DFT results

Nb2CoSi2 [C2/m], (001) surface, 15.9 Å film / r2SCAN+rVV10 / calculated band gap Eg 0.00 eV
GeAs2Te4 [R-3m], freestanding sheet, 2-layer stack / HSE / calculated band gap Eg 0.68 eV
FeCo3Ga2 [P4/mmm], (110) slab, film thickness 8.0 Å / PBEsol+DMFT / calculated band gap Eg 0.00 eV
Ti3Se [I-4], (110) slab, film thickness 14.2 Å / r²SCAN / calculated band gap Eg 0.00 eV
LaPtPdIn [P6_3mc], (10-10) slab, film thickness 4.0 Å / PBEsol+DMFT / calculated band gap Eg 0.00 eV
Ba3GeO [Pnma] / HSE / calculated band gap Eg 0.62 eV; vs lab value: optical gap 0.58 eV (at an unstated temperature, by diffuse reflectance, on a polycrystal)
BaTiF6 (barium fluorotitanate), (11-20) slab, ~7 Å thick, outermost F replaced by H / N12-SX / calculated band gap Eg 4.34 eV
U3O8 [Cmmm], (100) surface, 10.4 Å film / HSE (remark: doubtful) / calculated band gap Eg 1.24 eV; vs lab value: U3O8 (Amm2): band gap 1.89 eV (film, UV-vis spectroscopy)
Ag3SiTe4 [Pmn21], (110) surface, 11.3 Å film / LDA / calculated band gap Eg 0.00 eV
SrIr2Si2 [I4/mmm], (100) slab, film thickness 8.2 Å / HSE / calculated band gap Eg 0.00 eV
NaMn3O6 [C2/m], (100) surface, 9.4 Å film / r²SCAN / calculated band gap Eg 0.00 eV
Nb4VC5, (110) slab, t_film ≈ 9 Å, surface ∥ parent {321}_cubic, outermost Nb → Ta / r²SCAN / calculated band gap Eg 0.00 eV